{"compound": "tin dioxide(110) slab", "space_group": "I-42d, No. 122", "system": "8.3 Å film", "method": "SevenNet-0 (machine-learned potential)", "surface energy γ [J m-2]": 0.2}
{"compound": "Al2CS(11-20) slab", "space_group": "R3m, No. 160", "system": "10.4 Å film", "method": "HSEsol", "calculated band gap Eg [eV]": 1.7}
{"compound": "Co2NiAl", "space_group": "I4/mmm, No. 139", "method": "SevenNet-0 (machine-learned potential)", "V/N [Å^3/atom]": 11}
{"compound": "InGa2N3", "space_group": "P3m1, No. 156", "system": "Cd_In defect (site 1 of 2), 1 in 6", "method": "PBEsol", "cell parameter a [Å]": 3.281, "cell length c [Å]": 16.33, "mean distance between the dopant and its 4 nearest neighbours [Å]": 2.163, "change in average atomic volume [%]": -0.039}
{"compound": "ZrSnGeSiO8", "space_group": "P-1, No. 2", "method": "MACE-MPA-0 (machine-learned potential)", "compression modulus [GPa]": 189}
{"compound": "SnSi3O8", "space_group": "C2", "system": "neutral O vacancy (site 2 of 4), 24-atom cell", "method": "PBE0@PBE", "calculated width of the largest electronic gap close to EF [eV]": 5.487, "calculated gap between the highest occupied and lowest unoccupied levels [eV]": 5.487}
{"compound": "cotunnite lead fluoride", "method": "HSE06", "calculated smallest direct gap [eV]": 5.899, "observed": "PbF2 (cubic, Fm-3m): band gap = 5.0 eV"}
{"compound": "SnPtS4", "space_group": "Imma, No. 74", "system": "O_i^{0} defect, 24-atom cell, from the pure elements", "method": "MACE-MPA-0 (machine-learned potential)", "E_form [eV]": -0.8}
{"compound": "RuNiSi4(11-20) slab", "space_group": "R-3m, No. 166", "system": "3.9 Å film", "method": "PBE", "remark": "doubtful: it includes the strain energy of another functional's geometry", "surface energy γ [J m-2]": 1.2}
{"compound": "InGaSSe", "space_group": "R3m", "system": "sheet, 3 layers", "method": "r2SCAN+D3(BJ)", "calculated smallest direct gap [eV]": 1.419}
{"compound": "hexagonal diamond (carbon)", "system": "(0001)-oriented surface, 8.3 Å film, hydrogen-capped", "method": "HSE06@PBE", "CBM depth below vacuum [eV]": 0.7}
{"compound": "zinc selenide", "system": "thin (11-20)-oriented layer, about 8 Å thick, with Te for the outermost Se", "method": "PBE+D3(BJ)", "CBM depth below vacuum [eV]": 3.4}
{"compound": "NiCu2(110) slab", "space_group": "Fm-3m, No. 225", "system": "11.3 Å film", "method": "HSE06", "calculated band gap Eg [eV]": 0.0}
{"compound": "1T-tantalum disulfide", "system": "nanosheet, 2 layers", "method": "PBE+D3(BJ)", "WF [eV]": 5.1, "observed": "TaS2 (P-3m1): work function = 5.2 eV"}
{"compound": "sodium peroxide", "space_group": "P-62m, No. 189", "method": "PBE", "ΔHf [eV/atom]": -1.2, "observed": "formation enthalpy = -504.6 kJ/mol for Na2O2, or -1.307 eV/atom (298 K)"}
{"compound": "Ga2NAs", "space_group": "C2/m", "system": "(110) surface, 10.2 Å film", "method": "PBE", "WF [eV]": 4.4}